First-principles data

[DFT (PBEsol)] tetragonal Nb3Ir4Zn (#123), gallium dopant on a zinc site, 1 of 4 replaced: density of states within about 0.4 eV of the Fermi energy = 0.751 states/eV per atom
[r2SCAN+SOC] YZr3N4 (Cmmm): density of states within about 0.4 eV of the Fermi energy = 0.278 states/eV per atom
[DFT (PBEsol)] trigonal Zr3Cr8Al (#156), hafnium dopant on a zirconium site (next to 12 Cr and 4 Zr), 1 of 9 replaced: density of states within about 0.4 eV of the Fermi energy = 0.988 states/eV per atom
[r2SCAN+rVV10] tetragonal ordered Ta0.75Nb0.25Co2 (#115), neutral tantalum-site vacancy (next to 12 Co, 2 Nb and 2 Ta), 24 atoms per supercell: density of states within about 0.4 eV of the Fermi energy = 1.073 states/eV per atom, spin polarisation near the Fermi level = -12.81 %, total magnetic moment per cell = 23.69 μB, maximum local spin moment = 1.609 μB
[DFT (PBEsol)] monoclinic Ga4Al2PSb5 (#8): density of states within about 0.4 eV of the Fermi energy = 0.062 states/eV per atom
[N12] Pd9Te17N (R3m): density of states within about 0.4 eV of the Fermi energy = 0.516 states/eV per atom
[HSE06 hybrid DFT] rhombohedral Sc4RuInGa2 (#166), neutral ruthenium-site vacancy, 32 atoms per supercell: density of states within about 0.4 eV of the Fermi energy = 0.328 states/eV per atom
[HSE06 hybrid DFT] MgNi4Ga3 (R-3m): density of states within about 0.4 eV of the Fermi energy = 0.295 states/eV per atom
[HSE06 hybrid DFT] AlB2-type chromium diboride (#191): density of states within about 0.4 eV of the Fermi energy = 0.175 states/eV per atom, spin polarisation near the Fermi level = 14.38 %, maximum local spin moment = 2.470 μB; vs observed: ordered moment 0.5 μB (for Cr, in a cycloidal order, by neutron scattering, on a very thin sample)
[DFT (PBEsol)] tetragonal MgZr2In (#123), zinc dopant on an indium site, 1 of 8 replaced: density of states within about 0.4 eV of the Fermi energy = 0.825 states/eV per atom
[r2SCAN meta-GGA] HfRh4Ga3 (P4/mmm): density of states within about 0.4 eV of the Fermi energy = 0.345 states/eV per atom
[r2SCAN+SOC] tetragonal MgY2Pd3Al4 (#115), copper dopant on a palladium site (8-fold site), 1 of 12 replaced: density of states within about 0.4 eV of the Fermi energy = 0.548 states/eV per atom
[r2SCAN meta-GGA] monoclinic IrRhPt4Al8 (#10): density of states within about 0.4 eV of the Fermi energy = 0.143 states/eV per atom, E_mix (ref. RhPt2Al4 and IrPt2Al4, both R-3m) = 0.395 meV/atom
[r2SCAN meta-GGA] rhombohedral Pt5Pd3 (#166): density of states within about 0.4 eV of the Fermi energy = 1.543 states/eV per atom
[r2SCAN meta-GGA] orthorhombic ruthenium diboride: density of states within about 0.4 eV of the Fermi energy = 0.228 states/eV per atom
[r2SCAN+D3(BJ)] TaNb2WSe8 (Imm2), neutral Se vacancy (site 2 of 4), 24-atom cell (remark: doubtful: the cell's symmetry or starting geometry may have kept it from a lower structure): density of states within about 0.4 eV of the Fermi energy = 0.400 states/eV per atom
[r2SCAN meta-GGA] cubic Ag7Al (#225), neutral aluminum-site vacancy, 32 atoms per supercell: density of states within about 0.4 eV of the Fermi energy = 0.259 states/eV per atom
[optPBE-vdW] rhombohedral Y8Pt3PSe4 (#166), neutral yttrium-site vacancy (next to 3 Pt and 3 Se), 32 atoms per supercell: density of states within about 0.4 eV of the Fermi energy = 0.587 states/eV per atom
[DFT (PBEsol)] hexagonal Mg3Ir2PtIn3 (#189), neutral interstitial nitrogen atom, 27 atoms per supercell: density of states within about 0.4 eV of the Fermi energy = 0.421 states/eV per atom
[HSE06 hybrid DFT] Nb2AlSb3 (P-4m2), Bi substituting for Sb (8-fold site), 1 in 24: density of states within about 0.4 eV of the Fermi energy = 0.183 states/eV per atom
[r2SCAN meta-GGA] δ-Pd2Al3, tin dopant on a palladium site, 1 of 18 replaced: density of states within about 0.4 eV of the Fermi energy = 0.201 states/eV per atom
[PBEsol+SOC] D019 Fe3Ge (#194), nickel dopant on an iron site, Ni doping level: 16.7%: density of states within about 0.4 eV of the Fermi energy = 0.840 states/eV per atom, total magnetic moment per cell = 11.2 μB, maximum local spin moment = 2.279 μB, largest magnitude of the atomic orbital moment μL = 0.062 μB
[OFR2] hexagonal ordered Hf0.75Zr0.25N (#194), bismuth dopant on a hafnium site (site 1 of 2), Bi doping level: 16.7%: density of states within about 0.4 eV of the Fermi energy = 0.211 states/eV per atom
[r2SCAN meta-GGA] rhombohedral Ag3Cu2 (#166), magnesium dopant on a silver site (next to 12 Ag), 1 of 21 replaced: density of states within about 0.4 eV of the Fermi energy = 0.282 states/eV per atom